GaAl2N3 (P31m); GGA-PBEsol; atomic volume 10.8 A^3/atom
PtGaSi (P4/nmm); GGA-PBEsol; ρ(300 K) 16.1 μΩ cm
K₂HfCl₂I₄ (C2/m), -1.2% uniaxial deformation along [001]; GGA-PBEsol; atomic volume 35.7 A^3/atom
TaNb₂V₂ (Cm); GGA-PBEsol; atomic volume 15.8 A^3/atom
Ca4AsTe2Cl (I4/mmm); vdW-DF; E_form -1.84 eV atom⁻¹
wurtzite CdTe (P63mc), +1% biaxial strain in the (11-20) plane; r2SCAN meta-GGA; atomic volume 35.6 A^3/atom; vs experimental value: unstrained CdTe (F-43m): volume = 34.01 Å³/atom (diffraction)
Ca₂Au (Cmce); rMS-RPBEl; atomic volume 36.1 A^3/atom
rock-salt HfC (Fm-3m); LDA+SOC; DOS within ~0.2 eV of EF 0.140 states/eV per atom